Calculated properties

| crystal | space group | case | theory | remark | result | experiment |
|---|---|---|---|---|---|---|
| NaRa2O6Br | Fm-3m, #225 | - | PET-MAD-S 1.6+D3(BJ) (machine-learned potential) | without LO-TO splitting | highest optical phonon frequency at Γ 677 cm-1 | - |
| ordered Si0.4375Ge0.5625 | P3m1, #156 | - | evGW@r2SCAN | - | calculated VBM–CBM gap 0.66 eV | - |
| La5AgS8 | F-43m | - | PET-MAD-S 1.6 (machine-learned potential) | - | Hill shear modulus 11.70 GPa; aggregate Young's modulus Y (VRH) 32.47 GPa; c11 58.66 GPa; c12 42.56 GPa; c44 15.04 GPa; ν_VRH 0.387 | - |
| SiAsS | P-1, #2 | uniaxial strain ∥ [100]: +2.4% | rev-vdW-DF2 | - | atomic volume 23.3 Å³/atom | - |
| RuPtGa2 | Fm-3m | - | LAK | - | density of states N(E) averaged over approximately EF ± 0.2 eV 0.374 states/eV per atom | - |
| ordered Ta0.5Nb0.5P | Pmm2, #25 | biaxially strained by +0.75% in the (010) plane | DFT-r2SCAN | - | atomic volume 16.0 Å³/atom | - |
| Ag2CdSnSTe3 | Cm | -2% uniaxial strain along [010] | r2SCANh | - | calculated VBM–CBM gap 0.68 eV | - |
| ordered W0.5Mo0.5O2 | Cmmm, #65 | - | DFT-PBEsol | - | atomic volume 10.9 Å³/atom | - |
| ScRhGa | P-6m2, #187 | - | DFT-HSE06 | - | calculated VBM–CBM gap 0.00 eV | - |
| ruarsite (RuAsS) | P2_1/c, #14 | - | PET-MAD-S 1.6 (machine-learned potential) | - | lowest zone-centre optic mode frequency (negative when imaginary) 135.9 cm-1 | - |
| In2BNP2 | Cm, #8 | uniaxial strain ∥ [001]: -0.75% | DFT-r2SCAN | - | lattice parameter a 11.86 Å; lattice parameter b 3.610 Å; cell length c 5.255 Å; ρ_calc 5.131 g cm⁻³; avg. NN distance rNN 1.934 Å; minimum distance from In to its nearest neighbors 2.203 Å | - |
| α-tin(II) sulfide | Pnma, #62 | biaxially strained by +2.4% in the (010) plane | DFT-HSE06 | - | calculated lowest direct band-gap energy E_dir 1.933 eV | unstrained SnS (alpha-SnS, orthorhombic Pnma): smallest direct gap = 1.3 eV (single crystal, 300 K, spectroscopic ellipsometry) |